LuPtAs [P63/mmc] / DFT (r2SCAN) / V/N: 19.3 Å³ per atom
NaCa₂Al₄(CO₃)₄(OH)₈Cl [P4/nmm, #129] / r2SCAN+rVV10 / V/N: 10.1 Å³ per atom; vs expt.: volume = 10.29 Å³/atom (diffraction)
strontium copper titanium selenide SrCuTiSe₃ [Cmcm, #63] / DFT (r2SCAN) / V/N: 21.9 Å³ per atom
Y-Ni-Cu compound YNi₂Cu [R3̄m, #166] / DFT (r2SCAN) / V/N: 15.9 Å³ per atom
La-Mg-Zn compound La₂Mg₃Zn [R3̄m, #166] / DFT (r2SCAN) / V/N: 26.1 Å³ per atom
Y-Ni-Cu compound YNi₂Cu₄ [I4/mmm, #139] / DFT (r2SCAN) / V/N: 13.3 Å³ per atom
Cs2PaMo3O12 [R-3m] / DFT (r2SCAN) / V/N: 16.4 Å³ per atom
BaMgAg2 [R-3m] / DFT (r2SCAN) / V/N: 28.6 Å³ per atom
La5BiTe5 [C2/m] / r2SCAN+rVV10 / V/N: 37.0 Å³ per atom
platinum antimonide PtSb [P2₁/m, #11] / DFT (r2SCAN) / V/N: 20.0 Å³ per atom; vs expt.: PtSb (P63/mmc): volume = 20.10 Å³/atom (diffraction)
TlMnIO₆ [P312, #149] / DFT (r2SCAN) / V/N: 15.4 Å³ per atom
rubidium osmium iridium phosphide RbOsIrP₂ [I4̄m2, #119] / DFT (r2SCAN) / V/N: 21.5 Å³ per atom
Y4Pd3Pt [Pm] / DFT (r2SCAN) / V/N: 22.2 Å³ per atom
Pa₂N₂S [P3̄m1, #164] / DFT (r2SCAN) / V/N: 17.2 Å³ per atom
Na₆Ca₃Mn(CO₃)₆F₂ [P1, #1] / r2SCAN+U / V/N: 12.0 Å³ per atom
C₆H₈FeN₁₀O₂S₂ [C2/c, #15] / r2SCAN+rVV10 / V/N: 12.0 Å³ per atom; vs expt.: volume = 12.50 Å³/atom (173 K, diffraction)
AgPb(CO₃)₂ [C2/c, #15] / DFT (r2SCAN) / V/N: 12.8 Å³ per atom
RaCuP₂O₇ [P1̄, #2] / DFT (r2SCAN) / V/N: 13.6 Å³ per atom
Hf-Zr compound Hf₃Zr [Imm2, #44] / DFT (r2SCAN) / V/N: 22.6 Å³ per atom
KMg₃Pd(AsO₄)₃ [C2/c, #15] / DFT (r2SCAN) / V/N: 12.2 Å³ per atom
Ce2SiO4Se [Pbcm] / r2SCAN+U / V/N: 15.9 Å³ per atom; vs expt.: volume = 15.59 Å³/atom (153 K, diffraction)
Au5Bi4 [I4/mmm] / DFT (r2SCAN) / V/N: 23.6 Å³ per atom
Tl2ZnFeF6 [Immm] / r2SCAN+U / V/N: 14.3 Å³ per atom
Rb₆Au₃ICl₂ [C2/m, #12] / r2SCAN+rVV10 / V/N: 39.9 Å³ per atom
C₁₆H₂₀CuN₄O₆ [P1̄, #2] / r2SCAN+rVV10 / V/N: 8.9 Å³ per atom; vs expt.: volume = 9.56 Å³/atom (293 K, diffraction)
La-Mg-Ni compound La₄MgNi [F4̄3m, #216] / DFT (r2SCAN) / V/N: 30.4 Å³ per atom
Mg-Hf-Zr compound Mg₂Hf₄Zr [Cmmm, #65] / DFT (r2SCAN) / V/N: 23.1 Å³ per atom
CaFe₄(PO₄)₄ [P1̄, #2] / r2SCAN+U / V/N: 13.6 Å³ per atom
Cs₂ThI₅Cl [I4mm, #107] / r2SCAN+rVV10 / V/N: 45.5 Å³ per atom
barium iridium phosphide BaIrP [Cmce, #64] / DFT (r2SCAN) / V/N: 24.8 Å³ per atom
YZrCu [Cmcm] / DFT (r2SCAN) / V/N: 21.9 Å³ per atom
Cs₂CdI₂Cl₂ [I4/mmm, #139] / r2SCAN+rVV10 / V/N: 37.9 Å³ per atom